When Zn(OH)2 (P212121) is measured, the volume is 10.72 Å³/atom (298 K, diffraction). Calculations on brucite-type zinc hydroxide with r2SCAN+rVV10 yield a cell volume per atom of 8 Å³/atom.
With DFT-HSE06, we obtain for Al7IrW12O48 [P1] a calculated Eg^dir of 2.31 eV and a calculated band gap with SOC of 2.15 eV.
With r2SCAN+U, we obtain for ScTi2O5 [Cc, no. 9] a magnetization M of 0.1 Bohr magnetons per atom.
Calculations on YZr3N5 [Cm, no. 8] with DFT-r2SCAN yield a calculated Eg^dir of 1.36 eV.
Calculations on In7AlAs8 [P2_13, no. 198] with DFT-HSE06 yield a calculated bandgap of 0.7 eV.
With DFT-r2SCAN, we obtain for niobium digermanide (NbGe2) [I4/mmm, no. 139] a cell volume per atom of 16 Å³/atom.
Calculations on NaPd6O8 [Pm-3, no. 200] with DFT-r2SCAN yield a density of 7.40 g/cm³, a formation energy ΔEcp relative to the most competing phases of 36 meV per atom, an energy of cohesion of 3.91 eV atom⁻¹ and a density of states at the Fermi level of 0.52 per eV per atom.
Calculations on HgMo2Te4 [P-3m1, no. 164] with HSE06+D3 yield a calculated bandgap of 0.8 eV.
Calculations on NbZn2Al [P3m1, no. 156] with DFT-r2SCAN yield a calculated bandgap of 0.0 eV.
With the study of a defect (r2SCAN, against HSE06's band edges), we obtain for a V_O center in scandium aluminate (ScAlO3) [P6_3cm, no. 185] an E_f(V_O) at EF = E_VBM + Eg/2 in the O-poor limit of 0.14 eV.
Calculations on Ca3CdZnAs2Se2 [R3m] with r2SCAN+rVV10 yield a calculated bandgap of 1.2 eV.
With DFT-r2SCAN, we obtain for Ba5Hf2S11 [P-1, no. 2] a density of 4.55 g/cm³, a formation energy ΔEcp relative to the most competing phases of 50 meV per atom and an energy of cohesion of 5.05 eV atom⁻¹.
Experimentally, TaS3 (C2/m) has a volume of 19.46 Å³/atom (293 K, diffraction). Calculations on tantalum trisulfide (TaS3) [P2_1/m, no. 11] with r2SCAN+rVV10 yield a cell volume per atom of 18 Å³/atom.
With DFT-r2SCAN, we obtain for LiAlGe2P4 [I-4, no. 82] a calculated bandgap of 1.6 eV.
Calculations on the (0001) surface of K2Br [P63/mmc] with r2SCAN+rVV10 yield a vacuum work function of 2.9 eV.
Calculations on K3NaSn4O6 [R3, no. 146] with DFT-HSE06 yield a magnetization M of 0.0 Bohr magnetons per atom.
Calculations on MgZn7Ge4O16 [P2, no. 3] with DFT-r2SCAN yield a shear modulus of 80 GPa and an E-modulus of 210 GPa.
Calculations on a Zr5Pd5Cu2Au8(1 0 -2) slab [P2/c, no. 13] with DFT-r2SCAN yield a vacuum work function of 4.2 eV.
Calculations on ZrAl8C7 [R-3m, no. 166] with DFT-r2SCAN yield a calculated bandgap of 0.0 eV.
Calculations on Cs2ZnGeTe4 [I-42m] with r2SCAN+rVV10 yield a formation enthalpy of -0.7 eV atom⁻¹.
With DFT-HSE06, we obtain for CuZn2BS4 [I-42m, no. 121] a calculated Eg^dir of 3.44 eV, a density of 4.07 g/cm³ and a formation energy ΔEcp relative to the most competing phases of 18 meV per atom.
Calculations on a Co3PdPt2(1 0 3) slab [P4/mmm, no. 123] (slab: large) with DFT-r2SCAN yield a ΔE_O* (r2SCAN) of -0.19 eV.
Calculations on Cd3(OH)2Cl4 [R-3m, no. 166] with HSE06+D3 yield a magnetization M of 0.0 Bohr magnetons per atom.
With DFT-r2SCAN, we obtain for a Ba24HgHf5O36(2-1-11) slab [P-3, no. 147] a specific surface energy of 0.8 J/m².
With DFT-r2SCAN, we obtain for barium bismuth titanate (BaBi4Ti4O15) [Cm, no. 8] a minimum site-exchange energy of two unlike atoms of -0.17 eV.
With DFT-r2SCAN, we obtain for Cu18MnIn9Ga7HfO36 [P3m1, no. 156] a cell volume per atom of 13 Å³/atom.
Calculations on the (1 1 0) surface of zinc peroxide (ZnO2) [Pnnm, no. 58] with DFT-r2SCAN (remark: may be polar) yield a specific surface energy of 1.1 J/m².
With DFT-r2SCAN, we obtain for the (102) surface of Ir2Ga2Sn [Pcca] (remark: perhaps lowered by a distortion) a specific surface energy of 1.3 J/m².
Calculations on KCr2O4 [P2_1/m, no. 11] with r2SCAN+U yield a density of 3.70 g/cm³, a formation energy ΔEcp relative to the most competing phases of 47 meV per atom and a density of states at the Fermi level of 0.43 per eV per atom.
Calculations on BiTeSe [C2/m, no. 12] with r2SCAN+rVV10 yield a calculated bandgap of 0.0 eV.
With DFT-HSE06, we obtain for HfZnAsN [R-3m] a calculated bandgap of 0.2 eV.
Calculations on NbW2B [Pmmn, no. 59] with DFT-r2SCAN yield a density of 14.33 g/cm³, a formation energy ΔEcp relative to the most competing phases of 13 meV per atom, an energy of cohesion of 7.56 eV atom⁻¹ and a density of states at the Fermi level of 0.27 per eV per atom.